Calculated properties

hessite (Ag2Te) was studied in r2SCAN+rVV10, where its lattice constant a equals 7.961 Å, its lattice constant b equals 4.444 Å, its lattice constant c equals 9.039 Å and its cell angle β equals 122.42 degrees. When Ag2Te (P21/c) is measured, a = 8.162, b = 4.467, c = 8.973 Å (monoclinic beta phase, P21/c setting, on the paper's own axes).
Within MS2, hexagonal La2O3 in P-3m1 is found to have a lattice constant a of 3.916 Å and a lattice constant c of 6.079 Å. In the lab, it shows a = 3.93, c = 6.139 Å (powder X-ray diffraction).
Within rev-vdW-DF2, zincochromite (ZnCr2O4) is found to have a lattice constant a of 8.329 Å. Measurements on it find a = 8.313 Å (spinel).
tetrahedrite Cu12Sb4S13 was studied in vdW-DF-cx, where its lattice constant a equals 10.232 Å. In experiments on Cu12Sb4S13 (I-43m), a = 10.329 Å (X-ray diffraction).
Within vdW-DF-cx, LaNiO2 in P4/mmm is found to have a lattice constant a of 3.914 Å and a lattice constant c of 3.340 Å. Experimentally, it has a = 3.958, c = 3.363 Å (infinite-layer tetragonal, 300 K, powder XRD).
Heusler Ni2TiGa in Fm-3m was studied in LAK, where its lattice constant a equals 5.925 Å. In the lab, Ni2TiGa (Fm-3m) shows a = 5.88 Å (diffraction).
NaAsSe2 in Pbca was studied in SCAN, where its lattice constant a equals 5.836 Å, its lattice constant b equals 24.241 Å and its lattice constant c equals 11.893 Å. In the lab, NaAsSe2 (Pbca) shows a = 5.83, b = 24.27, c = 11.82 Å (diffraction, on the paper's own axes).
defect chalcopyrite ZnGa2S4 was studied in AM05, where its lattice constant a equals 5.296 Å and its lattice constant c equals 10.382 Å. Experimentally, it has a = 5.274, c = 10.44 Å (defect chalcopyrite, 298 K, structure assignment uncertain).
bismuthinite (Bi2S3) was studied in rev-vdW-DF2, where its lattice constant a equals 11.301 Å, its lattice constant b equals 4.006 Å and its lattice constant c equals 11.071 Å. Experimentally, it has a = 11.269, b = 3.972, c = 11.129 Å (diffraction, on the paper's own axes).
hemimorphite (Zn4Si2O7(OH)2·H2O) was studied in r2SCAN+rVV10, where its lattice constant a equals 8.387 Å, its lattice constant b equals 10.699 Å and its lattice constant c equals 5.062 Å. Experimentally, it has a = 8.366, b = 10.714, c = 5.113 Å (70 K, diffraction, on the paper's own axes).
Within PBE+D3, cubic Y2O3 in Ia-3 is found to have a lattice constant a of 10.596 Å. In the lab, it shows a = 10.607 Å (bixbyite).
Within PBEsol, LaOBr in P4/nmm is found to have a lattice constant a of 4.110 Å and a lattice constant c of 7.343 Å. Experiment gives it a = 4.145, c = 7.359 Å (PbFCl type).
Within PBE+D3, Nb2C in Pnma is found to have a lattice constant a of 10.865 Å, a lattice constant b of 3.071 Å and a lattice constant c of 4.939 Å.
cubic double perovskite Ba2MgWO6 was studied in PBEsol, where its lattice constant a equals 8.069 Å. In the lab, it shows a = 8.134 Å (295 K, X-ray diffraction).
Bi3O4Cl in C2/c was studied in r2SCAN, where its lattice constant a equals 19.464 Å, its lattice constant b equals 5.690 Å and its lattice constant c equals 5.731 Å.
monoclinic ZnAs2 was studied in BEEF-vdW, where its lattice constant a equals 9.462 Å, its lattice constant b equals 7.846 Å, its lattice constant c equals 8.201 Å and its cell angle β equals 102.52 degrees. Experiment gives it a = 9.287, b = 7.691, c = 8.01 Å (X-ray diffraction, on the paper's own axes).